Task: estimate the DFT (r2SCAN) result for chalcopyrite SnBeAs2.
Answer: electron-phonon coupling strength calculated with r2SCAN at a hole concentration of 0.05 per atom 0.273, logarithmic average phonon frequency ω_log at 0.05 holes per atom in r2SCAN 25.3 meV, Tc (anisotropic, r2SCAN, 0.05 holes/atom) 0.0 K and r2SCAN Tc for p-type doping of 0.05 holes per atom 0.0 K

Task: estimate the HSE06+D3 result for InScTe3 (Cmc2_1, no. 36).
Answer: BTE-calculated a-axis lattice thermal conductivity κL at T = 300 K at the HSE06 level 3.98 W/mK, κph,b (300 K, HSE06 BTE) 0.89 W/mK, c-axis lattice thermal conductivity at 300 K from the Boltzmann transport equation with HSE06 2.63 W/mK, τ_4ph⁻¹/τ_tot⁻¹ for heat-carrying phonons at T = 300 K (HSE06, Boltzmann equation) 10.9 %, κph at 300 K along the most thermally conductive direction, from the BTE at the HSE06 level 3.98 W/mK and HSE06 BTE mean free path Λ50 at 50% thermal conductivity accumulation at 300 K 42.7 nm

Q: What does Meep, on r2SCAN give for B2 GaRh (Pm-3m, no. 221) (gap: HSE06, wavelength: 193, period: 100, width: 30, height: 150)?
A: The polarization extinction ratio (PER) of the wire grid at 193 nm is 29.9 dB and the 193 nm transmittance as a wire-grid polarizer is 27 %.

Q: What does DFT (r2SCAN) give for the (411) surface of tetragonal Mo5Si3 (I4/mcm)?
A: The surface energy γ is 2.6 J/m2.

Q: What does r2SCANh give for Pb3Zn3TeO14P2 (P321, no. 150) (remark: without LO-TO splitting)?
A: The highest-frequency Γ mode without LO–TO splitting is 1083 cm⁻¹.

Q: What does r2SCAN+rVV10 give for HgZnS2 (P-4m2)?
A: The ΔEf is -0.6 eV atom⁻¹.

As measured, Au2O(SeO3)2 (Pba2) has a volume of 14.18 Å³/atom (diffraction).
Q: What does HSE06+D3 give for Au2O(SeO3)2 (Pba2)?
A: The atomic volume is 14 Å³/atom.

Task: estimate the DFT (r2SCAN) result for BiCuPtS3 (P212121).
Answer: electron-phonon coupling strength calculated with r2SCAN at a hole concentration of 0.1 per atom 0.45, logarithmic average phonon frequency ω_log at 0.1 holes per atom in r2SCAN 12.0 meV, Tc (anisotropic, r2SCAN, 0.1 holes/atom) 0.9 K and r2SCAN Tc for p-type doping of 0.1 holes per atom 0.9 K

Task: estimate the r2SCAN+rVV10 result for the CdCaSeS (0001) surface (P3m1, no. 156) (remark: may be polar).
Answer: surface energy γ 0.4 J/m2

Q: What does DFT (r2SCAN) give for the FeMn5 (001) surface (Cmmm, no. 65)?
A: The surface energy γ is 2.1 J/m2.

Task: estimate the full matrix elements in PBEsol, on HSE06's bands result for BeGeP2 (I-42d, no. 122).
Answer: μp (full-matrix-element calculation) 410 cm2/V·s

Task: estimate the r2SCAN+DMFT at 600 K with a fixed double counting result for Pd3CoSc4 (Im-3m, no. 229) (double counting: fixed, kelvin: 600).
Answer: minimum of the magnetic-ion character at the VBM and at the CBM (DMFT, 0 if gapless or if the gap is set by a wide band) 0.00 %

Task: estimate the HSE06, on the structure from r2SCAN+U result for Li4Ni3SnP4O16 (Pm, no. 6).
Answer: high-frequency dielectric constant 3.10

Q: What does hybrid DFT (HSE06) give for CuY2TlS4 (Cmcm, no. 63)?
A: The total magnetic moment per atom is 0.0 μ_B/atom.

Q: What does DFT (r2SCAN) give for Ga2Co5Fe (R-3m, no. 166)?
A: The G is 97 GPa and the elastic modulus is 248 GPa.

Q: What does DFT (r2SCAN) give for the ZnHf2N (011) surface (Cmcm, no. 63)?
A: The work function is 3.8 eV.